C20H22Br2N2O2 (P-1): calculated and measured properties

Volume: calculated: r2SCAN+rVV10 9.72 Å³/atom | lab: 10.10 Å³/atom (113 K, diffraction)